| Crystal | Symmetry | System | Method | Result | lab value |
|---|---|---|---|---|---|
| LiFe3Rh4 | Im-3m | - | r2SCAN | bulk modulus 194 GPa | - |
| CaGa2Sb2 | R-3m | - | r2SCAN | volume 28 Å³ per atom | - |
| LiSbTe2 | R-3m | - | r²SCAN+rVV10 | shear modulus 22 GPa; Young's modulus 55 GPa | - |
| WRu2Os | Cmcm | - | r2SCAN | net moment 0.0 μB per atom | - |
| Pt8Cu3Ag5 | R-3m | (0001) surface, sites: 1 | RPA, on RPBE's structures | adsorption energy of O in the RPA 1.29 eV; adsorption energy of OH in the RPA 0.78 eV; adsorption energy of O less that of OH in the RPA 0.51 eV | - |
| BaHgPF | P4/nmm | - | r²SCAN+rVV10 | energy of formation -1.9 eV per atom | - |
| BaCaCoN2 | C2/m | - | r2SCAN | net moment 0.0 μB per atom | - |
| IrIn3 | Cmcm | - | r2SCAN | calculated band gap 0.0 eV | IrIn3 (P42/mnm): band gap = 0 eV (metallic, no gap) |